{"formula": "SnGe₂SeTe₂", "sg": "P3m1, No. 156", "case": "As replacing Se, 1/4 substitution", "xc": "rev-vdW-DF2", "ΔE_sub [eV]": 0.9}
{"formula": "Zr₂AlC MAX phase (11-20)", "case": "d_slab = 8.2 Å", "xc": "r2SCAN meta-GGA", "surface formation energy [J/m2]": 2.0}
{"formula": "YScN₂", "sg": "Pmmn, No. 59", "xc": "GGA-PBE", "average volume per atom [Å³/atom]": 13}
{"formula": "FeTaO₄ (iron orthotantalate)", "sg": "P2₁/c, No. 14", "case": "neutral missing Ta atom, simulation box of 36 atoms", "xc": "GGA-PBE", "remark": "doubtful", "net spin magnetic moment per cell [Bohr magnetons]": 0.334, "maximum site-projected spin moment [Bohr magnetons]": 3.168}
{"formula": "TiVS2Se2", "sg": "P3m1", "case": "Cl substituting for S (next to 3 Ti), 12.5% Cl", "xc": "PBE+D3(BJ)", "mean density of states in a window of roughly ±0.4 eV centred on E_F [states/eV per atom]": 0.470, "DOS spin polarization near E_F [%]": -12.21, "net spin magnetic moment per cell [Bohr magnetons]": 2.807, "maximum site-projected spin moment [Bohr magnetons]": 0.789}
{"formula": "ordered Ga₀.₅Al₀.₅P (11-20)", "sg": "P3m1, No. 156", "case": "d_slab = 3.9 Å", "xc": "HSE06@PBE", "VBM depth below vacuum [eV]": 6.4}
{"formula": "Bi (elemental bismuth)", "case": "(0001) surface slab, around 8 angstroms thick, outermost bismuth swapped out for antimony", "xc": "PBE+D3(BJ)+SOC", "remark": "doubtful", "work function Φ [eV]": 4.6}
{"formula": "CoNi3Ge2Si2", "sg": "Pm", "xc": "GGA-PBE", "average distance between Co and its 10 nearest neighbours [Å]": 2.517}
{"formula": "Sn2AsI", "sg": "R-3m", "case": "(11-20) surface, 4.2 Å film", "xc": "DFT-LDA", "surface formation energy [J/m2]": 0.4}
{"formula": "NiCuAl (11-20)", "sg": "P3m1, No. 156", "case": "d_slab = 5.3 Å", "xc": "GGA-PBEsol", "surface formation energy [J/m2]": 1.8}
{"formula": "SnO₂ (tin(IV) oxide)", "sg": "P4₂/nmc, No. 137", "experiment": "SnO2 (P42/mnm): band gap = 3.54 eV", "xc": "PBE0", "calculated E_g [eV]": 3.4}
{"formula": "IrSe₂ (iridium(IV) selenide)", "sg": "C2/m, No. 12", "xc": "AM05", "mean density of states in a window of roughly ±0.4 eV centred on E_F [states/eV per atom]": 0.287}
{"formula": "Zr₃WRu₂Si₃", "sg": "Amm2, No. 38", "xc": "GGA-PBE", "Θ_D (elastic) [K]": 465.5}
{"formula": "ordered W₀.₇₅Mo₀.₂₅S₂", "sg": "Imm2, No. 44", "experiment": "W0.75Mo0.25S2 (alloy, P63/mmc): band gap = 2.27 eV (1 layer, 300 K, scanning tunnelling spectroscopy)", "xc": "HSE06@PBE", "calculated widest band gap in the vicinity of the Fermi level [eV]": 1.343, "calculated occupied-unoccupied gap [eV]": 1.343}
{"formula": "ordered In₀.₅Ga₀.₂₅Al₀.₂₅Sb (010)", "sg": "Cm, No. 8", "case": "d_slab = 4.5 Å", "xc": "r2SCAN meta-GGA", "average nearest-neighbor distance ⟨d_NN⟩ [Å]": 2.664, "geometric slab thickness excluding atomic radii [Å]": 3.089, "smallest interatomic separation [Å]": 2.602}
{"formula": "2H-gold (0001)", "case": "d_slab = 17.1 Å", "experiment": "Au (fcc, Fm-3m): mean surface energy = 1.4 J/m² (solid surface tension)", "xc": "GGA-PBE", "remark": "doubtful", "surface formation energy [J/m2]": 0.6}
{"formula": "ordered InAs₀.₂₅P₀.₇₅", "sg": "P-43m, No. 215", "xc": "GFN1-xTB (tight binding)", "Vickers hardness H_V from an empirical formula [GPa]": 3.432, "isotropic aggregate V_P [km s⁻¹]": 4.401, "transverse sound velocity v_t of the polycrystalline aggregate [km s⁻¹]": 2.168, "Θ_D (elastic) [K]": 241.8}
{"formula": "ordered W₀.₅Mo₀.₅Si₂", "sg": "Cmme, No. 67", "xc": "GGA-PBEsol", "mean density of states in a window of roughly ±0.4 eV centred on E_F [states/eV per atom]": 0.122}
{"formula": "RbAuO (110)", "sg": "I4/mmm, No. 139", "case": "d_slab = 20.9 Å", "xc": "DFT-LDA", "calculated E_g [eV]": 1.5}
{"formula": "hcp scandium (10-10)", "case": "d_slab = 11.4 Å", "xc": "PET-MAD-S 1.6 (machine-learned potential)", "surface formation energy [J/m2]": 1.4}
{"formula": "ordered Ga₀.₅Al₀.₅", "sg": "R-3m, No. 166", "case": "Sn replacing Al, 1/16 substitution", "xc": "r2SCAN meta-GGA", "remark": "doubtful: it includes the strain energy of another functional's geometry", "ΔE_sub [eV]": 0.9}
{"formula": "MnGa₄", "sg": "Im-3m, No. 229", "case": "neutral C interstitial, simulation box of 30 atoms", "xc": "r2SCAN meta-GGA", "mean density of states in a window of roughly ±0.4 eV centred on E_F [states/eV per atom]": 0.229, "DOS spin polarization near E_F [%]": 4.62, "net spin magnetic moment per cell [Bohr magnetons]": 0.115, "maximum site-projected spin moment [Bohr magnetons]": 1.816}
{"formula": "tetragonal molybdenum(IV) oxide (001)", "case": "d_slab = 6.4 Å", "xc": "GGA-PBE", "remark": "doubtful: the cells may differ in a second way, such as a distortion that only some of them made, so their differences needn't come from the stated change", "average nearest-neighbor distance ⟨d_NN⟩ [Å]": 1.872, "smallest interatomic separation [Å]": 1.851}
{"formula": "TiMoC (11-20)", "sg": "P3m1, No. 156", "case": "d_slab = 7.5 Å", "xc": "GGA-PBE", "average nearest-neighbor distance ⟨d_NN⟩ [Å]": 2.057, "geometric slab thickness excluding atomic radii [Å]": 5.980, "smallest interatomic separation [Å]": 1.992}
{"formula": "Zr₃C₂", "sg": "R-3c, No. 167", "case": "Hf replacing Zr, 16.7% Hf doping", "xc": "RPBE", "mean density of states in a window of roughly ±0.4 eV centred on E_F [states/eV per atom]": 0.581}
{"formula": "Ti₂Mo₃", "case": "(100) surface slab, parent-cubic {211} orientation, thickness of about 13 Å, with replacement of the outermost titanium by tantalum", "xc": "GGA-PBEsol", "work function Φ [eV]": 3.9}
{"formula": "AlN", "case": "(10-10) film, about 8 Å thick, with In for the outermost Al", "xc": "HSE06@PBE", "calculated E_g [eV]": 1.6}
{"formula": "ordered Hg₀.₂₅Mg₀.₇₅S₀.₅Te₀.₅ (11-20)", "sg": "P3m1, No. 156", "case": "d_slab = 6.5 Å", "xc": "GGA-PBEsol", "calculated E_g^dir [eV]": 2.056}
{"formula": "WS2", "sg": "P63/mmc", "xc": "MS2", "conduction-band effective mass [m_e]": 0.51}
{"formula": "Nb₂O₅ (diniobium pentoxide)", "sg": "Pmmn, No. 59", "case": "(010) facet, d_slab = 19.5 Å", "experiment": "bulk Nb2O5 (amorphous): band gap = 3.4 eV", "xc": "GGA-PBEsol", "calculated E_g [eV]": 0.9}
{"formula": "KSn₄P₃O₁₂", "sg": "R3c, No. 161", "xc": "GGA-PBE", "calculated E_g [eV]": 3.8}
{"formula": "3C-gallium monophosphide (110)", "case": "d_slab = 5.8 Å", "experiment": "ionisation energy = 5.98 eV (single crystal, (110) face, 1x1 surface)", "xc": "WC", "VBM depth below vacuum [eV]": 5.4}